Calculations on Mg2SnGeO6 (R3) with DFT (PBE) yield a formation energy per atom of -2.05 eV atom⁻¹.

With DFT (PBEsol), we obtain for Sr3Hf2SnO9 (P-3m1) a calculated E_g of 4.24 eV.

With r2SCAN meta-GGA, we obtain for Ga7SbAs8 (Pm, #6) a formation energy per atom of -0.29 eV atom⁻¹.

Calculations on Al3P2As (P3m1, #156) with DFT (PBEsol) yield a single-crystal elastic constant C13 of 43.72 GPa, a single-crystal elastic constant C33 of 157.7 GPa and a single-crystal elastic constant C44 of 38.36 GPa.

Calculations on LuSF (R-3m, #166) with r2SCAN meta-GGA yield a calculated E_g of 2.69 eV.

Calculations on Co2RuSi (Fm-3m) with DFT (PBE) (remark: doubtful: the cell is unstable against strain in DFT) yield a single-crystal elastic constant C11 of 192.2 GPa, a single-crystal elastic constant C12 of 228.8 GPa and a single-crystal elastic constant C44 of 78.92 GPa.

With SevenNet-0 (machine-learned potential), we obtain for Au2SiPSb (Amm2) (remark: without LO-TO splitting) a top zone-centre optical mode of 344 cm⁻¹.

With PBE+D3(BJ), we obtain for Al2SeS (P-6m2, #187) a calculated E_g of 1.21 eV.

Calculations on indium phosphide (InP) with DFT (PBE) yield a Poisson's ratio ν_H in the Hill approximation of 0.276, a Vickers hardness predicted by an empirical model of 4.731 GPa, a polycrystalline longitudinal sound velocity of 4.702 km/s, a transverse acoustic velocity v_T in polycrystalline form of 2.616 km/s and a Debye temperature from elastic constants of 291.1 K. In the lab, InP (F-43m) shows a Poisson's ratio of 0.292 (isotropic average of measured elastic constants), a microindentation hardness of 4.1 GPa, a longitudinal speed of sound of 5.13 km/s, a transverse speed of sound of 3.08 km/s and a Debye temperature of 412 K (sphalerite, 140 K, calorimetric, from heat capacity at the stated temperature).

Calculations on WMoN2 (Pmm2) with DFT-LDA yield a N(E) within ~0.2 eV of E_F of 0.497 states/eV per atom and a mean magnitude of the group velocity on the Fermi surface of 5.747 10⁵ m/s.

Calculations on Ti3SeS2 (P-6m2, #187) (+0.5% uniaxial strain along [0001]) with GFN1-xTB (tight binding) yield a volume per atom of 16.5 Å³/atom.

Calculations on SrTa2V2O11 (R-3m, #166) with PBE+U yield a unit cell dimension a of 5.622 Å and a lattice constant c of 27.30 Å.